Computed values

K2NiCl2F2 (I4/mmm) by DFT (r2SCAN) → maximum on-site magnetic moment 1.67 Bohr magnetons, volume magnetization μ0M 0.00 T, energy by which FM order is favored over the best competing order -66 meV per magnetic atom
Ba4Fe3HfO12 (R3m) by DFT (r2SCAN) → maximum on-site magnetic moment 3.70 Bohr magnetons, volume magnetization μ0M 0.00 T, energy by which FM order is favored over the best competing order -45 meV per magnetic atom
LiMnScSe3 (P6_322) by r2SCAN+rVV10 → maximum on-site magnetic moment 4.35 Bohr magnetons, volume magnetization μ0M 0.00 T, energy by which FM order is favored over the best competing order -76 meV per magnetic atom
Bi2MnO6 (P4_2/mnm) by r2SCAN+U → maximum on-site magnetic moment 3.66 Bohr magnetons, volume magnetization μ0M 0.00 T, unsigned degree of spin polarisation at EF 0.0 %, energy by which FM order is favored over the best competing order -73.3 meV per magnetic atom
K2CoPdF6 (P4/mmm) by r2SCAN+U → maximum on-site magnetic moment 2.59 Bohr magnetons, volume magnetization μ0M 0.00 T, energy by which FM order is favored over the best competing order -214 meV per magnetic atom
KCuF4 (Pbcm) by r2SCAN+rVV10 → maximum on-site magnetic moment 1.12 Bohr magnetons, volume magnetization μ0M 0.00 T, energy by which FM order is favored over the best competing order -168 meV per magnetic atom
Ag2CuZrF8 (P-1) by DFT (r2SCAN) → maximum on-site magnetic moment 0.74 Bohr magnetons, volume magnetization μ0M 0.00 T, energy by which FM order is favored over the best competing order -0.7 meV per magnetic atom
NaMnMoN3 (Cc) by hybrid DFT (HSE06) → maximum on-site magnetic moment 3.93 Bohr magnetons, volume magnetization μ0M 0.00 T, energy by which FM order is favored over the best competing order -64 meV per magnetic atom
AgMgPt2O6 (Cmmm) by DFT (r2SCAN) → maximum on-site magnetic moment 0.38 Bohr magnetons, volume magnetization μ0M 0.00 T, energy by which FM order is favored over the best competing order -3 meV per magnetic atom
KFeI4 (I4_1/a) by r2SCAN+rVV10 → maximum on-site magnetic moment 3.72 Bohr magnetons, volume magnetization μ0M 0.00 T, energy by which FM order is favored over the best competing order -13 meV per magnetic atom
Suzuki-type Na6MnCl8 by DFT-PBE → maximum on-site magnetic moment 4.40 Bohr magnetons, volume magnetization μ0M 0.00 T, energy by which FM order is favored over the best competing order -1 meV per magnetic atom
LaCoO3 (Pnma) by r2SCAN+U → maximum on-site magnetic moment 2.90 Bohr magnetons, volume magnetization μ0M 0.00 T, energy by which FM order is favored over the best competing order -68.2 meV per magnetic atom [measured: LaCoO3 (perovskite, pseudocubic): saturation moment per atom 0.7 μB (10 K, per Co, at 25 kOe in plane; epitaxial film, tensile-strained on SrTiO3/Si(100), SQUID magnetometry)]
YMnSi (P4/nmm) by DFT-PBE → maximum on-site magnetic moment 2.00 Bohr magnetons, volume magnetization μ0M 0.40 T, unsigned degree of spin polarisation at EF 52 %, energy by which FM order is favored over the best competing order 2 meV per magnetic atom
HeCoF3 (P4/mbm) by hybrid DFT (HSE06) → maximum on-site magnetic moment 3.17 Bohr magnetons, volume magnetization μ0M 0.00 T, energy by which FM order is favored over the best competing order -179 meV per magnetic atom
NiOsO4 (Cmmm) by DFT (r2SCAN) → maximum on-site magnetic moment 1.43 Bohr magnetons, volume magnetization μ0M 0.18 T, unsigned degree of spin polarisation at EF 32 %, energy by which FM order is favored over the best competing order 28 meV per magnetic atom
AgFeBr4 (I-4) by r2SCAN+rVV10 → maximum on-site magnetic moment 3.75 Bohr magnetons, volume magnetization μ0M 0.00 T, energy by which FM order is favored over the best competing order -12 meV per magnetic atom
NiF3 (C2/c) by r2SCAN+U → maximum on-site magnetic moment 1.03 Bohr magnetons, volume magnetization μ0M 0.27 T, energy by which FM order is favored over the best competing order 17 meV per magnetic atom
Ca2Fe2O5 (Pmc2_1) by DFT (r2SCAN) → maximum on-site magnetic moment 3.69 Bohr magnetons, volume magnetization μ0M 0.00 T, energy by which FM order is favored over the best competing order -304 meV per magnetic atom [measured: Ca2Fe2O5 (Pnma): ordered moment 4.5 μB (for Fe, 4.2 K)]
NaCrAs (P4/nmm) by r2SCAN+rVV10 → maximum on-site magnetic moment 3.08 Bohr magnetons, volume magnetization μ0M 0.00 T, unsigned degree of spin polarisation at EF 0.0 %, energy by which FM order is favored over the best competing order -148.3 meV per magnetic atom
V2Si2B2O8(BO3) (R32) by DFT-PBE → maximum on-site magnetic moment 1.89 Bohr magnetons, volume magnetization μ0M 0.33 T, unsigned degree of spin polarisation at EF 100 %, energy by which FM order is favored over the best competing order 0.0 meV per magnetic atom
Sr2TiRuO6 (P4/mbm) by DFT (r2SCAN) (remark: the magnetic order is undecided) → maximum on-site magnetic moment 1.13 Bohr magnetons, volume magnetization μ0M 0.19 T, unsigned degree of spin polarisation at EF 100 %, energy by which FM order is favored over the best competing order 0.0 meV per magnetic atom
Ni7Ti2O11 (P-1) by r2SCAN+U → maximum on-site magnetic moment 1.66 Bohr magnetons, volume magnetization μ0M 0.00 T, energy by which FM order is favored over the best competing order -81 meV per magnetic atom
ZrFe2Ir5 (I4/mmm) by DFT-PBE → maximum on-site magnetic moment 2.62 Bohr magnetons, volume magnetization μ0M 0.00 T, unsigned degree of spin polarisation at EF 0.0 %, energy by which FM order is favored over the best competing order -128 meV per magnetic atom
Rb5NiO2 (Immm) by DFT (r2SCAN) → maximum on-site magnetic moment 0.87 Bohr magnetons, volume magnetization μ0M 0.04 T, unsigned degree of spin polarisation at EF 55 %, energy by which FM order is favored over the best competing order 84 meV per magnetic atom
CdCo2Mn3O8 (C2/m) by DFT (r2SCAN) → maximum on-site magnetic moment 3.25 Bohr magnetons, volume magnetization μ0M 0.38 T, energy by which FM order is favored over the best competing order -96 meV per magnetic atom
MnFeScO4 (Imma) by DFT (r2SCAN) → maximum on-site magnetic moment 3.92 Bohr magnetons, volume magnetization μ0M 0.00 T, energy by which FM order is favored over the best competing order -349 meV per magnetic atom
GdRu6SnC2 (Fm-3m) by DFT (r2SCAN) → maximum on-site magnetic moment 7.01 Bohr magnetons, volume magnetization μ0M 0.59 T, unsigned degree of spin polarisation at EF 5 %, energy by which FM order is favored over the best competing order 4 meV per magnetic atom
LuMn2Ge2 (I4/mmm) by DFT (r2SCAN) → maximum on-site magnetic moment 3.43 Bohr magnetons, volume magnetization μ0M 0.00 T, unsigned degree of spin polarisation at EF 0.0 %, energy by which FM order is favored over the best competing order -34 meV per magnetic atom [measured: ordered moment 2.32 μB (polycrystal, for Mn, 2 K, neutron powder diffraction)]
BaTiFeAs2 (P4_2/mmc) by DFT (r2SCAN) → maximum on-site magnetic moment 2.91 Bohr magnetons, volume magnetization μ0M 0.21 T, unsigned degree of spin polarisation at EF 99 %, energy by which FM order is favored over the best competing order 58 meV per magnetic atom
MnCoRhSb (F-43m) by DFT (r2SCAN) → maximum on-site magnetic moment 3.88 Bohr magnetons, volume magnetization μ0M 1.19 T, unsigned degree of spin polarisation at EF 100 %, energy by which FM order is favored over the best competing order 51 meV per magnetic atom [measured: MnCoRhSb (alloy, F-43m): saturation moment per atom 1.375 μB (5 K, SQUID magnetometry)]
CrAl6 (P312) by DFT (r2SCAN) (remark: the magnetic order is undecided) → maximum on-site magnetic moment 2.85 Bohr magnetons, volume magnetization μ0M 0.01 T, unsigned degree of spin polarisation at EF 7 %
TiRhGe (F-43m) by DFT (r2SCAN) → maximum on-site magnetic moment 0.55 Bohr magnetons, volume magnetization μ0M 0.21 T, unsigned degree of spin polarisation at EF 58 %, energy by which FM order is favored over the best competing order 16 meV per magnetic atom